Al substituting for Si (next to 4 Si) in SiGe (space group P-6m2) (1 in 36) was studied in DFT (PBE), where its unit cell dimension a equals 3.949 Å, its c-axis length equals 13.07 Å, its mean dopant–neighbour distance over the 4 closest atoms equals 2.453 Å and its lattice volume change on a per-atom basis equals 0.307 %. Within PET-MAD-S 1.6 (machine-learned potential), beta-Si3N4 (space group P63/m) is found to have a volume per atom of 10.4 Å³ per atom. Experimentally, it has a volume of 10.39 Å³/atom (150 K, diffraction). The (100) surface of Pb4S2SeTe (space group C2/m) (21.1 Å film) was studied in DFT (PBE), where its electron affinity χ equals 4.41 eV. Within DFT-LDA, B1 LiBr (001) (13.5 Å thin film) is found to have a surface energy per unit area of 0.22 J/m2. Neutral O in an interstitial position in TaNbN2 (space group P-6m2) (36-atom simulation cell, with respect to the elemental phases) was studied in DFT-LDA, where its ΔE_f equals 0.00 eV. Within DFT (PBE), C3Si5 (space group R3m) is found to have a unit cell dimension a of 3.153 Å, a c-axis length of 34.71 Å, a mass density of 2.941 g/cc, an average nearest-neighbor distance of 1.891 Å and a shortest interatomic contact of 1.623 Å. Within rev-vdW-DF2, a two-dimensional (2D) nanosheet of SnPt3S2Se6 (space group P2/m) (2 ML) is found to have a theoretical band gap E_g of 0.64 eV. The (100) surface of FeB-type TiSi (space group Pnma) (9.7 Å film) was studied in DFT (PBE), where its density of electronic states g(E) within roughly 0.2 eV on either side of the Fermi level equals 0.561 states/eV per atom. Within DFT (PBE), CrNiTe2 (010) (space group Imm2) (5.7 Å thin film) is found to have a density of electronic states g(E) within roughly 0.2 eV on either side of the Fermi level of 0.803 states/eV per atom, a near-E_F spin polarization of 18.90 % and a largest local magnetic moment (spin contribution) of 3.689 μ_B. InAlN2 (110) (space group I-42d) (6.6 Å thin film) was studied in HSE06@PBE, where its theoretical smallest direct gap equals 2.413 eV. When Al0.5In0.5N (alloy, wurtzite, P63mc) is measured, the optical gap is 2.56 eV (film, sputtered on sapphire, degenerate n-type 10^20-10^21 cm-3, Burstein-Moss shifted). Within DFT (PBE), rutile CrO2 (100) (space group P42/mnm) (8.8 Å thin film) is found to have a density of electronic states g(E) within roughly 0.2 eV on either side of the Fermi level of 0.360 states/eV per atom, a near-E_F spin polarization of 100 % and a largest local magnetic moment (spin contribution) of 2.201 μ_B. Within optB86b-vdW, orthorhombic CsPbBr3 (010) (9.1 Å thin film) is found to have an electron affinity χ of 2.83 eV. Within DFT (PBEsol), the (10-10) surface of Cs3RbBr2I2 (space group R-3m) (6.0 Å film) is found to have an electron affinity χ of 1.73 eV. Within MACE-MPA-0 (machine-learned potential), Ni2Cu2Al3 (space group C2/m) is found to have a formation energy per atom of -0.35 eV atom⁻¹. Within DFT (PBEsol), PdSe (11-20) (space group P63/mmc) (5.7 Å thin film) is found to have a work function Φ of 4.97 eV. A neutral native N interstitial in In6GaAlN8 (space group P3m1) (supercell of 32 atoms) was studied in HSE06+D3(BJ) (remark: doubtful: the step to a band edge, which was taken from another method's bands, may not hold here), where its theoretical electronic gap between occupied and empty levels equals 0.127 eV. Within DFT-LDA, a film with its surfaces parallel to the (001) planes of W2Re (~13 Å thick ({110} of the parent cubic lattice), outermost W replaced by Mo) is found to have a work function Φ of 4.98 eV. Within DFT (PBE), Li2CoTiO4 (010) (space group C2/m) (7.4 Å thin film) is found to have an average nearest-neighbor distance of 1.925 Å, a height difference between the highest and lowest nuclei in the film of 6.358 Å and a shortest interatomic contact of 1.832 Å. Al6As2PSb3 (space group Cm) was studied in r2SCAN+rVV10, where its electron effective mass equals 0.14 m₀. A neutral Al vacancy defect (next to 11 Al and 1 Ni) in NiAl7 (space group P-1) (supercell of 32 atoms) was studied in DFT (PBEsol), where its average outward displacement of the defect's nearest neighbors equals -0.054 Å and its maximum change in position of a host atom equals 0.336 Å. Sc3YAl2N6 (space group C2) was studied in DFT (PBE), where its mass density equals 4.424 g/cc, its average nearest-neighbor distance equals 2.087 Å, its unit cell dimension a equals 5.401 Å, its unit-cell edge length b equals 9.727 Å, its c-axis length equals 5.399 Å and its lattice angle β of the conventional cell equals 106.8 deg. The (11-20) surface of KYS2 (space group R-3m) (8.1 Å film) was studied in HSE06@PBE, where its ionisation energy equals 5.40 eV. Within DFT (r2SCAN), Ta3NbC4 (010) (space group C2/m) (7.9 Å thin film) is found to have a surface energy per unit area of 3.42 J/m2. Within DFT (r2SCAN), In2GaP3 (space group P3m1) is found to have a unit cell dimension a of 4.068 Å and a c-axis length of 10.00 Å. Within DFT (r2SCAN), a neutral native P interstitial in In6AlPAs6 (space group P1) (28-atom simulation cell, with respect to the elemental phases) is found to have a ΔE_f of 2.22 eV. Within SevenNet-0 (machine-learned potential), In2NAs (11-20) (space group R3m) (7.7 Å thin film) is found to have a surface energy per unit area of 0.21 J/m2. Si (001) (5.4-Å-thick slab passivated with hydrogen) was studied in DFT (PBEsol), where its theoretical smallest direct gap equals 1.925 eV. Experimentally, bulk Si (crystalline silicon, Fd-3m) has a smallest direct gap of 3.35 eV (E0' transition). Within DFT (r2SCAN), omega-phase Ti (0001) (14.9 Å thin film) is found to have a work function Φ of 3.35 eV. Experiment gives Ti (hcp, P63/mmc) a work function of 4.45 eV ((0001) face). Within PET-OMat-S (machine-learned potential), NiCo2Ge2 (11-20) (space group P3m1) (5.7 Å thin film) is found to have a surface energy per unit area of 1.36 J/m2. Within DFT (PBE), HfZrGe2O8 (space group I-4) is found to have a theoretical band gap E_g of 3.91 eV. A neutral Zn vacancy defect (site 1 of 4) in MgZn4O5 (space group R3m) (supercell of 30 atoms) was studied in PBEsol+D3(BJ) (remark: doubtful: the moment doesn't fit the electron count, so bands are partly filled on this k-mesh), where its total spin moment m_s of the cell equals 1.893 μ_B and its largest local magnetic moment (spin contribution) equals 0.382 μ_B. Within PBE0@PBE, AlBN2 (space group P3m1) is found to have a theoretical smallest direct gap of 6.813 eV.